DFT results

With DFT (PBEsol), we obtain for In3Ga2Al2As7 in R3m a V/N of 25 Å3/atom.
With TPSS, we obtain for rhombohedral BaPdAgIn in R3m, No. 160 a V/N of 27 Å3/atom.
With PET-MAD-S 1.6 (machine-learned potential), we obtain for monoclinic BaCd2C3N6 in C2/m, No. 12 a V/N of 15 Å3/atom.
Calculations on monoclinic Ca4ZnCdAs4 in Cm, No. 8 with DFT-LDA yield a V/N of 23 Å3/atom.
With SOGGA, we obtain for CaGe in Cmcm a V/N of 24 Å3/atom.
With SevenNet-l3i5 (machine-learned potential), we obtain for trigonal GaAlNSb in P3m1, No. 156 a V/N of 18 Å3/atom.
With DFT (PBEsol), we obtain for monoclinic Ag3AlIn2Te6 in C2, No. 5 a V/N of 32 Å3/atom.
Experiment gives CuInS2 (I-42d) a volume of 21.20 Å³/atom (diffraction). With DFT-LDA, we obtain for chalcopyrite copper indium sulfide a V/N of 20 Å3/atom.